Simulation summary

When intermetallic Cu2Co (space group No. 164) is calculated with SevenNet-l3i5 (machine-learned potential), the elastic constant C11 is 241.7 GPa, the elastic constant C12 is 123.6 GPa, the elastic constant C13 is 66.95 GPa, the elastic constant C33 is 307.9 GPa and the elastic constant C44 is 20.00 GPa.
When yttrium aluminum carbide (YAlC) (space group No. 63) is calculated with PET-OMat-S (machine-learned potential), the energy of formation is -0.5 eV/atom.
We ran r2SCAN on vanadium nickel silicide (V2NiSi) (space group No. 123) and found that its volume is 12 Å³/atom.
We ran r2SCAN+D3(BJ) on Hf3Te2SH3Br3 (space group Cm) and found that its density is 7.343 g/cm³, its mean distance to the nearest neighbour is 2.412 Å, its lattice constant a is 6.238 Å, its lattice constant b is 10.80 Å, its lattice constant c is 7.434 Å and its β of the conventional cell is 105.8 °.
When ruthenium monoboride (space group No. 187) is calculated with SG4, the calculated band gap is 0.0 eV.
We ran rev-vdW-DF2 on barium calcium sulfide (Ba2CaS3) (space group No. 164) and found that its volume is 29 Å³/atom.
We ran MACE-MPA-0+D3(BJ) (machine-learned potential) on ordered K0.5Li0.5NbO3 (space group No. 146) (remark: doubtful: the cell and its end members may not have kept one structure) and found that its energy of mixing from LiNbO3 and KNbO3 in the R3c structure is 59.43 meV/atom.
In experiments on unstrained SiP (Cmc21), the band gap is 1.71 eV. We ran r2SCAN50 on silicon monophosphide (space group No. 164) ((0001) plane strained biaxially by +1%) and found that its calculated smallest direct gap is 4.772 eV.
When Ba2MnZn2Sb2O2 (space group No. 139) is calculated with PET-OMat-S (machine-learned potential), the bulk modulus is 51 GPa.
We ran r2SCAN+D3(BJ)-ATM+SOC on ordered CuIn0.5Ga0.5Te2 (space group No. 121) ((001) plane strained biaxially by +1%) and found that its energy relative to the unstrained cell is 1.176 meV/atom and its mean in-plane stress, positive in tension is 0.651 GPa.
We ran MS-PBEl on lithium cadmium titanium oxide (Li2CdTiO4) (space group No. 82) and found that its volume is 13 Å³/atom.
We ran PBEsol on CdInGaSe2Te2 (space group No. 5) and found that its lowest optical phonon at the zone centre (negative if imaginary) is 48.08 cm⁻¹.
We ran HISS on intermetallic CaLaPd6Au4 (space group No. 71) and found that its volume is 19 Å³/atom.
We ran PBEsol0 on barium hafnium lead oxide (BaHfPb2O6) (space group No. 99) and found that its calculated band gap is 2.4 eV.
When MnFeZn4 (space group P4/mmm) (+1.6% uniaxial strain along [100], other dimensions held) is calculated with PBEsol (remark: without LO-TO splitting), the top optical phonon is 246 cm-1.
When scandium lead titanium oxide (Sc2PbTiO6) (space group No. 146) is calculated with r2SCAN+rVV10, the hole mass (harmonic mean over directions) is 6.574 m_e.